{"compound": "Li2Sn5", "space_group": "P4/mbm", "method": "DFT (PBEsol)", "V/N [Å³ per atom]": 22.9, "measured": "volume = 23.56 Å³/atom (diffraction)"}
{"compound": "Zn3InAl6", "space_group": "P1, No. 1", "method": "MACE-MPA-0 (machine-learned potential)", "V/N [Å³ per atom]": 17.4}